HfSnS2Se2 in P3m1, -2.4% biaxial strain in the (0001) plane
functional: PBE+D3(BJ)
strain perpendicular to the (0001) plane: 1.316 %

Hf3TiO8 in Pmm2
functional: DFT-r2SCAN
remark: doubtful: it includes the strain energy of another functional's geometry
enthalpy of formation: -3.6 eV per atom

LiTaO3 in P4/mbm
functional: r2SCAN+rVV10
remark: doubtful: it includes the strain energy of another functional's geometry
enthalpy of formation: -2.9 eV per atom
experiment: LiTaO3 (hexagonal, R3c): formation enthalpy = -1419.2 kJ/mol (298 K)

Fe2Pt3Ni3 in P4mm, no. 99, +2% biaxial strain in the (001) plane
functional: DFT-PBE
DOS near EF (about ±0.2 eV): 0.863 states/eV per atom
DOS spin polarization near EF: -52.66 %
largest on-site spin moment: 3.168 μ_B

CoNiCuAl3 in Amm2, no. 38, +4.5% shear strain between [100] and [001]
functional: EAM (force field)
strain-induced change in total energy: 5.355 meV atom⁻¹
shear stress: 2.863 GPa

Mn11Fe12C6 in Fm-3m, no. 225
functional: DFT-PBE
lattice constant a: 10.37 angstrom

TaP in I4_1md, no. 109
functional: DFT-PBE
ρ_calc: 11.07 g/cm3
average distance from each atom to its closest neighbor: 2.533 angstrom
lattice constant a: 3.337 angstrom
cell length c: 11.42 angstrom
⟨d⟩ from the P site to its 6 NNs: 2.540 angstrom
experiment: density = 11.1 g/cm³, a = 3.319, c = 11.341 Å (NbAs type)

AlN, sheet, -0.8% biaxial strain in its plane
functional: DFT-HSE06
valence band maximum below the vacuum level: 6.1 eV

HfVSe4 in Pc, no. 7
functional: DFT-HSE06
largest on-site spin moment: 1.781 μ_B

MgPbO3 in R3c, no. 161
functional: DFT-PBEsol
remark: doubtful
mean clamped-ion dielectric constant: 5.959
long-wavelength index of refraction (isotropic average): 2.441

Si2GeO6 in C2, no. 5
functional: DFT-PBEsol
mean atomic volume: 13 A^3/atom

Zr4S3Se3Te2 in Pm, no. 6
functional: PBE+D3(BJ)
mean atomic volume: 25 A^3/atom

Au3AsS3 in R3c
functional: SevenNet-0 (machine-learned potential)
enthalpy of formation: -0.1 eV per atom

MgZn2O3 in P3m1, no. 156, at 4 GPa
functional: HSE06@PBE
calculated minimum vertical band gap: 3.037 eV
experiment: MgZn2O3 (alloy, P63mc): band gap = 3.99 eV (film, optical transmission)

ScAlO3 perovskite, +1.5% biaxial strain in the (010) plane, other dimensions held
functional: mBJ
calculated energy band gap: 5.6 eV

BaCaHfTiO6 in F-43m, on the lattice of BaSrHfTiO6
functional: DFT-PBE
average distance from each atom to its closest neighbor: 2.179 angstrom
⟨d⟩ from the Ca site to its 12 NNs: 2.884 angstrom

NaCrMo2O8 in C2/c, no. 15
functional: PBE+U
enthalpy of formation: -2.1 eV per atom

rock salt NaF in Fm-3m, no. 225
functional: DFT-PBEsol
lattice constant a: 4.628 angstrom
ρ_calc: 2.813 g/cm3
average distance from each atom to its closest neighbor: 2.314 angstrom
shortest Na–neighbor distance in the first coordination shell: 2.314 angstrom
maximum first-shell Na–neighbour separation r_max: 2.314 angstrom
experiment: a = 4.63 Å (NaCl type), density = 2.78 g/cm³ (villiaumite)

TaNb2Co8Ni in Pmm2, no. 25
functional: DFT-r2SCAN
net magnetization: 0.4 Bohr magnetons per atom

Zr3Si3N8 in P-6, no. 174
functional: DFT-PBE
calculated energy band gap: 2.1 eV

wurtzite GaN in P63mc
functional: DFT (LDA)
elastic stiffness c33: 404.2 GPa
elastic stiffness c44: 93.47 GPa
isotropic Poisson ratio (VRH): 0.267
Vickers hardness HV from an empirical formula: 16.58 GPa
polycrystalline longitudinal sound velocity: 7.447 km s⁻¹
transverse acoustic velocity vT in polycrystalline form: 4.201 km s⁻¹
experiment: C33 = 390 GPa (wurtzite, 298 K), C44 = 105 GPa (wurtzite), Poisson's ratio = 0.23 (biaxial strain, survey of literature data, x-ray lattice strain), Knoop hardness = 10.8 GPa (wurtzite, 300 K), longitudinal speed of sound = 7.799 km/s (single crystal, average of measured single-crystal elastic constants), transverse speed of sound = 4.44 km/s (from the single-crystal elastic constants)

In3Al2P5 in I-4m2, no. 119, +2% biaxial strain in the (001) plane
functional: r2SCAN+D4
calculated minimum vertical band gap: 1.619 eV
experiment: In3Al2P5 (alloy, P63mc): band gap = 2.23 eV (nanostructure, 300 K, photoluminescence)

FePt2Ni in P3m1, no. 156
functional: EAM (force field)
elastic stiffness c44: 54.54 GPa
isotropic Poisson ratio (VRH): 0.375
polycrystalline longitudinal sound velocity: 4.077 km s⁻¹
transverse acoustic velocity vT in polycrystalline form: 1.821 km s⁻¹
Debye characteristic temperature from elastic data: 260.7 K

Ni4SiGe3 in Pm, no. 6, +2% biaxial strain in the (001) plane, other dimensions held
functional: DFT-PBE
average distance from each atom to its closest neighbor: 2.361 angstrom
shortest Ge–neighbor distance in the first coordination shell: 2.370 angstrom
maximum first-shell Ge–neighbour separation r_max: 2.912 angstrom